## V2SiO4 in Pnma
r2SCAN meta-GGA results
remark: the magnetic order is undecided
maximum atomic magnetic moment μ_max: 2.24 μ_B
magnetization: 0.00 T
energy of the lowest non-ferromagnetic order relative to the ferromagnetic state: -92 meV per magnetic atom

## Mg3RuO5 in Cm
r2SCAN meta-GGA results
remark: the magnetic order is undecided
maximum atomic magnetic moment μ_max: 1.46 μ_B
magnetization: 0.06 T
magnitude of the spin polarisation of the Fermi-level density of states: 90 %
energy of the lowest non-ferromagnetic order relative to the ferromagnetic state: -5 meV per magnetic atom

## tetragonal Cr6PdGa4 in I4/mmm
r2SCAN meta-GGA results
maximum atomic magnetic moment μ_max: 2.64 μ_B
magnetization: 0.00 T
magnitude of the spin polarisation of the Fermi-level density of states: 0.00 %

## hexagonal ZrTiGe2N5 in P-6m2
r2SCAN meta-GGA results
remark: the magnetic order is undecided
maximum atomic magnetic moment μ_max: 0.21 μ_B
magnetization: 0.00 T
magnitude of the spin polarisation of the Fermi-level density of states: 0.00 %

## triclinic Cu2O(SeO3) (copper oxoselenite) in P-1
r2SCAN+rVV10 results
maximum atomic magnetic moment μ_max: 0.60 μ_B
magnetization: 0.00 T
energy of the lowest non-ferromagnetic order relative to the ferromagnetic state: -48.9 meV per magnetic atom
lab value: Cu2O(SeO3) (P213): ordered moment = 0.61 μB (for Cu, total ordered moment per Cu, two-sublattice ferrimagnetic model, neutron powder diffraction), net moment = 0.143 μB/atom (at 2 K, by SQUID magnetometry, on a single crystal)

## orthorhombic Ti6CrFe5N2 in Imma
r2SCAN meta-GGA results
maximum atomic magnetic moment μ_max: 2.40 μ_B
magnetization: 0.41 T
magnitude of the spin polarisation of the Fermi-level density of states: 61 %

## monoclinic Li2CoSn5 in C2
r2SCAN meta-GGA results
remark: the magnetic order is undecided
maximum atomic magnetic moment μ_max: 1.30 μ_B
magnetization: 0.00 T
magnitude of the spin polarisation of the Fermi-level density of states: 0.00 %
energy of the lowest non-ferromagnetic order relative to the ferromagnetic state: -4 meV per magnetic atom

## monoclinic Lu4Cu4Mn3FeSc4O20 in Cm
r2SCAN+U results
maximum atomic magnetic moment μ_max: 3.86 μ_B
magnetization: 0.00 T
energy of the lowest non-ferromagnetic order relative to the ferromagnetic state: -98 meV per magnetic atom

## tetragonal InThMo2N5 in P4/mmm
r2SCAN meta-GGA results
remark: the magnetic order is undecided
maximum atomic magnetic moment μ_max: 0.32 μ_B
magnetization: 0.00 T
magnitude of the spin polarisation of the Fermi-level density of states: 0.00 %
energy of the lowest non-ferromagnetic order relative to the ferromagnetic state: -4 meV per magnetic atom

## rhombohedral NiCu3 in R-3m
r2SCAN meta-GGA results
remark: the magnetic order is undecided
maximum atomic magnetic moment μ_max: 0.71 μ_B
magnetization: 0.00 T
magnitude of the spin polarisation of the Fermi-level density of states: 0.00 %
energy of the lowest non-ferromagnetic order relative to the ferromagnetic state: -1 meV per magnetic atom

## AlTiS3 in P2/c
r2SCAN+rVV10 results
maximum atomic magnetic moment μ_max: 1.02 μ_B
magnetization: 0.01 T
magnitude of the spin polarisation of the Fermi-level density of states: 32 %
energy of the lowest non-ferromagnetic order relative to the ferromagnetic state: -89.7 meV per magnetic atom

## hexagonal Fe2MoO6 in P63/mmc
r2SCAN+U results
maximum atomic magnetic moment μ_max: 3.82 μ_B
magnetization: 0.00 T
energy of the lowest non-ferromagnetic order relative to the ferromagnetic state: -198 meV per magnetic atom

## orthorhombic In2NbO5 in Pnma
r2SCAN meta-GGA results
remark: the magnetic order is undecided
maximum atomic magnetic moment μ_max: 0.24 μ_B
magnetization: 0.07 T
magnitude of the spin polarisation of the Fermi-level density of states: 49 %
energy of the lowest non-ferromagnetic order relative to the ferromagnetic state: 0.0 meV per magnetic atom

## Ca3NbO5 in P-1
r2SCAN meta-GGA results
remark: the magnetic order is undecided
maximum atomic magnetic moment μ_max: 0.22 μ_B
magnetization: 0.03 T
energy of the lowest non-ferromagnetic order relative to the ferromagnetic state: 0.0 meV per magnetic atom

## triclinic Cu2SnO5 in P1
r2SCAN+rVV10 results
maximum atomic magnetic moment μ_max: 0.58 μ_B
magnetization: 0.09 T
magnitude of the spin polarisation of the Fermi-level density of states: 32 %

## tetragonal Mn6Cu2Ga in I4/mmm
r2SCAN meta-GGA results
maximum atomic magnetic moment μ_max: 3.74 μ_B
magnetization: 0.00 T
magnitude of the spin polarisation of the Fermi-level density of states: 0.00 %
energy of the lowest non-ferromagnetic order relative to the ferromagnetic state: -236 meV per magnetic atom

## monoclinic NiZrSnO6 in P21/c
r2SCAN+U+rVV10 results
remark: the magnetic order is undecided
maximum atomic magnetic moment μ_max: 1.59 μ_B
magnetization: 0.11 T
magnitude of the spin polarisation of the Fermi-level density of states: 100 %
energy of the lowest non-ferromagnetic order relative to the ferromagnetic state: 0.0 meV per magnetic atom

## BaMnO2 in I-42d
r2SCAN meta-GGA results
maximum atomic magnetic moment μ_max: 3.85 μ_B
magnetization: 0.00 T
energy of the lowest non-ferromagnetic order relative to the ferromagnetic state: -104 meV per magnetic atom

## rhombohedral Co3B7O13I in R3c
r2SCAN+U results
maximum atomic magnetic moment μ_max: 2.58 μ_B
magnetization: 0.00 T
energy of the lowest non-ferromagnetic order relative to the ferromagnetic state: -9 meV per magnetic atom

## Fe2TcO5 in C2/c
r2SCAN+U results
maximum atomic magnetic moment μ_max: 3.81 μ_B
magnetization: 0.00 T
energy of the lowest non-ferromagnetic order relative to the ferromagnetic state: -230 meV per magnetic atom

## Mg3Fe9O15N in R3m
r2SCAN meta-GGA results
maximum atomic magnetic moment μ_max: 3.90 μ_B
magnetization: 0.98 T
energy of the lowest non-ferromagnetic order relative to the ferromagnetic state: -256 meV per magnetic atom

## tetragonal Sr2B in I4/mmm
r2SCAN meta-GGA results
remark: the magnetic order is undecided
maximum atomic magnetic moment μ_max: 0.07 μ_B
magnetization: 0.03 T
magnitude of the spin polarisation of the Fermi-level density of states: 29 %

## monoclinic CuMgO2 in C2
r2SCAN meta-GGA results
maximum atomic magnetic moment μ_max: 0.61 μ_B
magnetization: 0.00 T
energy of the lowest non-ferromagnetic order relative to the ferromagnetic state: -52.3 meV per magnetic atom

## hexagonal CuMgCrTe3 in P63mc
r2SCAN+rVV10 results
remark: the magnetic order is undecided
maximum atomic magnetic moment μ_max: 3.40 μ_B
magnetization: 0.22 T
magnitude of the spin polarisation of the Fermi-level density of states: 74 %
energy of the lowest non-ferromagnetic order relative to the ferromagnetic state: 8 meV per magnetic atom